A neutral Pd-site vacancy (V(Pd)) in tetragonal intermetallic RhPd₂Cu₅ [I4/mmm, No. 139] (32 atoms per supercell) was studied in hybrid DFT (HSE06), where its DOS within ~0.4 eV of E_F equals 0.438 states/eV per atom.

NaCaCoH6 [F-43m] was studied in DFT-PBEsol, where its polycrystalline Poisson's ratio ν (Hill average) equals 0.214, its longitudinal sound velocity v_l (polycrystalline) equals 5.943 km/s, its v_t (polycrystal) equals 3.586 km/s and its Debye temperature from elastic constants equals 564.8 K.

Within DFT-PBEsol, a neutral native N interstitial (Nᵢ) in orthorhombic Hf₃GaN (hafnium gallium nitride) [Cmcm, No. 63] (vs. pure elements, 30 atoms/cell) is found to have a defect formation energy of -1.53 eV.

The (001) surface of CeRuSn [C2/m] (14.4 Å film) was studied in N12, where its WF equals 3.73 eV.

hexagonal intermetallic SrAu₂Ga [P6₃/mmc, No. 194] was studied in MS-PBEl (remark: doubtful: it includes the strain energy of another functional's geometry), where its E_f equals -0.63 eV atom⁻¹.

Within r2SCAN+rVV10, triclinic Ta₂Mo₄C₅ (tantalum molybdenum carbide) [P1, No. 1] is found to have a mean atomic volume of 11.5 Å3/atom.

When bulk CdSnO3 (Pnma) is measured, the optical gap is 3.0 eV (at an unstated temperature). Within HSE03, the (001) orthorhombic perovskite CdSnO₃ surface (11.0 Å thin film) is found to have a theoretical electronic band gap of 2.03 eV.

tetragonal intermetallic Sc₄ZrRu₅ [P4/mmm, No. 123] was studied in hybrid DFT (HSE06), where its DOS within ~0.2 eV of E_F equals 0.439 states/eV per atom.

the (100) monoclinic Ge3 Ni2 O8 surface [C2/m, No. 12] (14.1 Å thin film) was studied in DFT-PBEsol, where its magnetization M equals 0.31 μB/atom.

orthorhombic intermetallic Y₃Sn₇ [Cmmm, No. 65] was studied in r2SCAN+rVV10, where its DOS within ~0.2 eV of E_F equals 0.363 states/eV per atom.

Measurements on Nb5Pd4As4 (I4/m) find a volume of 15.89 Å³/atom (diffraction). Within DFT (r2SCAN), tetragonal Nb₅Pd₄As₄ (niobium palladium arsenide) [I4/m, No. 87] is found to have a mean atomic volume of 16.2 Å3/atom.

Within PET-OMat-S+D3(BJ) (machine-learned potential), MgHgS2 [R-3m] is found to have a C11 of 55.26 GPa, a C12 of 28.83 GPa, a C13 of 31.71 GPa, a C33 of 205.1 GPa and a C44 of -3.94 GPa.

A neutral Al-site vacancy (V(Al)) (site 2 of 2) in monoclinic ZnAl₂SnN₄ (zinc aluminum tin nitride) [Pm, No. 6] (32 atoms per supercell) was studied in r2SCAN+D3(BJ)-ATM, where its net μ_spin per cell equals 2.993 μB and its highest spin magnetic moment among all atomic sites equals 0.664 μB.

Within r2SCAN-L, I on the Se site (I(Se)) (site 4 of 4) in monoclinic Ga5 In3 Se4 Te4 [Pm, No. 6] (site fraction 1/8) is found to have a theoretical largest eigenvalue gap in the neighborhood of the Fermi level of 0.709 eV and a theoretical energy gap between occupied and unoccupied states of 0.000 eV.

Within PET-MAD-S 1.6 (machine-learned potential), a neutral Ga antisite on the P site (Ga(P)) (site 2 of 2) in triclinic As6 Ga7 In1 P2 [P1, No. 1] (vs. pure elements, 32 atoms/cell) is found to have a defect formation energy of 2.20 eV.

The (010) surface of FePd5 [Cmmm] (17.2 Å film) was studied in DFT (r2SCAN), where its magnetization M equals 0.85 μB/atom.

The (110) surface of tetragonal MnO₂ (manganese oxide) [I4/m, No. 87] (6.9 Å thin film) was studied in DFT (r2SCAN) (remark: not the ground state), where its IP equals 7.33 eV.

A neutral Pd-site vacancy (V(Pd)) in tetragonal intermetallic PdCuZn₂ [P4/mmm, No. 123] (32 atoms per supercell) was studied in N12-SX, where its DOS within ~0.4 eV of E_F equals 0.254 states/eV per atom.

Within HISS, the (010) surface of ScRh6Ga5 [Cmmm] (12.8 Å film) is found to have a DOS within ~0.2 eV of E_F of 0.268 states/eV per atom.

the (112̄0) hexagonal intermetallic MgYbGa₄ surface [P6̄m2, No. 187] (8.7 Å thin film) was studied in DFT (r2SCAN), where its WF equals 4.03 eV.

the (100) tetragonal Br2 H1 Tl1 surface [I4/mcm, No. 140] (7.3 Å thin film) was studied in DFT (r2SCAN), where its specific surface energy equals 0.08 J m⁻².

the (100) orthorhombic intermetallic TiRh₂ surface [Pnma, No. 62] (10.5 Å thin film) was studied in optB86b-vdW, where its WF equals 4.42 eV.

Within hybrid DFT (HSE06), a neutral I antisite on the Tl site (I(Tl)) in a sheet of LaTlI (lanthanum thallium iodide) (24 atoms per supercell) is found to have a theoretical largest eigenvalue gap in the neighborhood of the Fermi level of 0.277 eV and a theoretical energy gap between occupied and unoccupied states of 0.000 eV.

the (110) cubic intermetallic TaPtAl surface [F4̄3m, No. 216] (19.1 Å thin film) was studied in DFT-PBEsol, where its specific surface energy equals 2.61 J m⁻².